Within PET-OMat-S (machine-learned potential), Pt5ZnSi (P4/mmm) is found to have an elastic constant C44 of 70.19 GPa, a Poisson's ratio (Hill average) of 0.350, a longitudinal speed of sound in a polycrystal of 4.178 km/s, a transverse speed of sound in a polycrystal of 2.008 km/s and an elastic Debye temperature of 269.5 K.

niobium arsenide (NbAs) (I41md) (-2.25% strain applied along the [110] axis) was studied in HSE06, where its energy relative to the unstrained cell equals 10.35 meV/atom and its uniaxial stress, positive in tension equals -8.701 GPa.

the Ru-Ni-Cu compound RuNi2Cu2 (Imm2) was studied in SCAN+rVV10, where its density of states within about 0.2 eV of the Fermi level equals 1.081 states/eV per atom.

the Ti-Mo-Ni compound Ti2MoNi (P4/mmm) (in the unit cell of Ti2MoPd) was studied in revTPSS, where its density of states within about 0.2 eV of the Fermi level equals 0.972 states/eV per atom and its mean Fermi velocity equals 2.952 10⁵ m/s.

Ca3YNP2 (Immm) was studied in optPBE-vdW, where its bulk modulus equals 69 GPa.

Nb2TaSiGe5 (C2) ((001)-plane biaxial strain: +1.2%) was studied in HSE03+SOC, where its calculated band gap equals 0.00 eV.

Within HSE06, PdCo3SiGe3 (Cm) is found to have a calculated band gap of 0.00 eV.

Within PBEsol, Ru6AlSi (P4/mmm) is found to have a formation energy of 0.03 eV/atom.

Within MS-PBEl, InSn (P-6m2) is found to have a volume of 26.6 Å³/atom.

Within PBEsol+D3(BJ), C50H60N4S2 (P-1) (pressure: 2 GPa) is found to have a calculated smallest direct gap of 0.678 eV.

Within PBEsol, the Mn-Ni compound MnNi2 (P21/m) is found to have a formation energy of -0.05 eV/atom.

Within vdW-DF-cx, LiAgB2S4 (I-4) is found to have a calculated smallest direct gap of 2.529 eV.

the V-Fe-Pt compound V3Fe2Pt (P3m1) was studied in PBEsol, where its density of states within about 0.2 eV of the Fermi level equals 1.330 states/eV per atom, its spin polarisation near the Fermi level equals -2.13 % and its largest spin moment on one atom equals 1.262 μB.

the Zr-Ru-Co-Mg compound ZrRuCoMg (F-43m) (in the unit cell of ZrRuCoAl) was studied in r2SCAN, where its density of states within about 0.2 eV of the Fermi level equals 0.698 states/eV per atom, its mean Fermi velocity equals 4.185 10⁵ m/s and its largest spin moment on one atom equals 0.000 μB.

Within rev-vdW-DF2, tungsten hexachloride (WCl6) (R-3) (pressure: 4.5 GPa) is found to have a volume of 21.1 Å³/atom. Experimentally, WCl6 (R-3) at ambient pressure has a volume of 25.50 Å³/atom (diffraction).

the Ca-Co compound Ca8Co (Fm-3m) (uniaxial strain ∥ [110]: +1.5%, transverse dimensions constant) was studied in HSE06, where its calculated band gap equals 0.00 eV.